DFT results

compound, symmetry, case, theory, remark, average volume per atom [Å3/atom], experimental value
ScYSb₄, Amm2, at a pressure of 1 GPa, PET-OMat-S (machine-learned potential), -, 25.6, -
NbLi₂SbO₆, R3, "100% unlike-species pairs, R3 ordering", LDA, -, 10.1, -
CoFeB, Fmmm, -0.8% isotropic strain within the (100) plane, MACE-MPA-0 (machine-learned potential), -, 8.8, -
Ga₂InSc₂N₅, R3̄m, -, PET-OMat-S (machine-learned potential), -, 11.1, -
NbTeF₂, P4/mmm, -, PBEsol, -, 22.0, -
Hf₂ScNaO₆, Amm2, -, PBE, -, 13.8, -
Ga2TeSe, R3m, -, MACE-MPA-0+D3(BJ) (machine-learned potential), -, 27.0, -
ordered Si₀.₅Ge₂.₅N₄, Pm, -, LDA, -, 11.6, -
zinc silicon nitride, R3m, +0.8% isotropic strain within the (0001) plane, PET-OMAD-S (machine-learned potential), -, 10.6, -
AlGaNP, P3m1, -1% isotropic strain within the (0001) plane, PBEsol, -, 14.8, -
NiIrGeSi, Pmn2₁, -, PBEsol, -, 13.7, -
ordered W₀.₅Mo₀.₅, Imma, -, PBEsol, -, 15.5, -
CdPb₃SeTe₃, Pmmm, -3.6% [010] uniaxial strain, PET-OMat-S (machine-learned potential), -, 31.6, -
TiZrGe₂Si₂, F222, +1.5% isotropic strain within the (001) plane, PET-OMat-S (machine-learned potential), -, 16.8, -
ordered InP₀.₅As₀.₅, R3m, -, PBEsol, -, 26.8, -
MnSn2, I4/mcm, -, PBEsol, -, 18.8, volume = 20.13 Å³/atom (diffraction)
PHF₂, P2₁2₁2₁, -, vdW-DF-cx, -, 11.8, -
divanadium hydride, C2/m, -, PET-OMAD-S (machine-learned potential), -, 9.3, -
hafnium disulphide, Pca2₁, -, PET-OMat-S (machine-learned potential), -, 19.9, -
rocksalt yttrium mononitride, -, -, r2SCAN, -, 14.7, volume = 14.50 Å³/atom (diffraction)
wurtzite GaN, P63mc, -, PBEsol, -, 11.4, volume = 11.52 Å³/atom (diffraction)
InTi, P4/mmm, -, r2SCAN, -, 19.0, -
MnFeCr4S8, F-43m, -2% uniaxial strain along [110], PBEsol, not the ground state, 17.1, -
ordered Hf₀.₇₅Zr₀.₂₅O₂, P4̄3m, -, r2SCAN, -, 10.9, -
lead titanium oxide, Amm2, -, PBE, -, 13.0, "PbTiO3 (P4mm): volume = 12.67 Å³/atom (158 K, diffraction)"
Cd₆S₅Se, P3m1, -, optB88-vdW, -, 26.7, -
Pt₃Co₃Fe₂, Fmmm, -, r2SCAN, -, 13.1, -
WMoS4, P-6m2, +2% biaxial strain in the (0001) plane, GFN1-xTB (tight binding), -, 17.9, -
Al₃Te₂S, P3̄m1, -, PBEsol, -, 21.6, -
LuScO₃, P3m1, +1.6% isotropic strain within the (0001) plane, SevenNet-l3i5+D3(BJ) (machine-learned potential), -, 11.9, -
wurtzite indium(III) antimonide, P6₃mc, -, PBEsol, -, 34.6, InSb (F-43m): volume = 33.85 Å³/atom (diffraction)
RbCsGe₂Cl₆, Pm, -, PET-MAD-S 1.6 (machine-learned potential), -, 33.0, -